First-principles data

crystal, symmetry, method, remark, result, measured
CaGa₃N₃, P3m1, HSE06 hybrid DFT, -, calculated band gap 2.5 eV, -
K4V7SbO20, Pc, r2SCAN+U, the magnetic order is undecided, largest atomic moment 1.42 μB; magnetisation 0.05 T; lead of parallel spins over the best other order 0.0 meV per magnetic atom, -
Gd₃MgH₈, Pm-3m, r2SCAN meta-GGA, -, volume 11 Å³/atom, -
KGdS₂, R-3m, r2SCAN meta-GGA, -, volume 26 Å³/atom, "volume 26.29 Å³/atom (293 K, diffraction)"
RbCrH₂O, C2, r2SCAN meta-GGA, -, energy of formation -0.9 eV/atom, -
Hg₂NBr (bromide of Millon's base), P6₃/mmc, r2SCAN+rVV10, -, net moment 0.0 μB/atom, -
CsTaSe₃, P6₃mc, r2SCAN+rVV10, -, net moment 0.0 μB/atom, -
Hg₃S₂F₂, I2₁3, r2SCAN with spin-orbit coupling, -, spin splitting at the valence edge in r2SCAN 11 meV; Rashba coefficient of the valence edge in r2SCAN 0.16 eV Å; share of the valence edge's spins on one axis in r2SCAN 88 %; overall share of the valence edge's spins on one axis in r2SCAN 33 %; spin splitting at the conduction edge in r2SCAN 0.000 meV, -
Mn(PF₆)F, Imma, r2SCAN+U, -, energy of formation -2.8 eV/atom, -
Cs₂SiTe₃, C2/m, HSE06 hybrid DFT, -, calculated least direct gap 1.95 eV, -
Sr₂CoO₂Br₂, I4/mmm, r2SCAN meta-GGA, -, energy of formation -2.3 eV/atom, -
CsAgO, P-6m2, r2SCAN meta-GGA, -, density 5.25 g/cm³; cohesive energy 2.82 eV/atom, "CsAgO (KAgO type, I-4): density 5.1 g/cm³ (directly measured density)"
NaCrTi₂O₆, C2/m, r2SCAN+rVV10, -, density 3.57 g/cm³; energy above competing phases 71 meV/atom; cohesive energy 6.08 eV/atom, -
BaHgSe₂, Cmc2₁, r2SCAN+rVV10, -, energy of formation -1.3 eV/atom, -
KMnFeF₇, Imma, r2SCAN+U, -, calculated least direct gap 2.15 eV, -
As₂S₃ (arsenic trisulfide), P6₃cm, evGW0, -, calculated band gap 2.2 eV, "As2S3 (amorphous): optical gap 2.32 eV (298 K, Tauc gap)"
LiCaN, Pnma, DFT (PBE), -, net moment 0.0 μB/atom, -
KAg₂VS₄, Ama2, HSE06 hybrid DFT, -, calculated least direct gap 1.96 eV, -
Gd2OsO7, P-1, r2SCAN meta-GGA, -, density 7.09 g/cm³; energy above competing phases 74 meV/atom; cohesive energy 5.91 eV/atom, -
CoSO₄·H₂O, C2/c, r2SCAN+U+rVV10, -, energy of formation -1.4 eV/atom, "formation enthalpy -1199 kJ/mol for CoH2SO5, or -1.381 eV/atom (298.15 K, compiled experimental value)"
Ti₅AlSb₂, I4/mcm, r2SCAN meta-GGA, -, calculated band gap 0.0 eV, -
WReB, P4/mbm, r2SCAN meta-GGA, -, net moment 0.0 μB/atom, -
EuPd₂Bi₂, P4/nmm, r2SCAN+rVV10, -, net moment 0.0 μB/atom, -
TiTcSi, P-62m, r2SCAN meta-GGA, -, net moment 0.0 μB/atom, -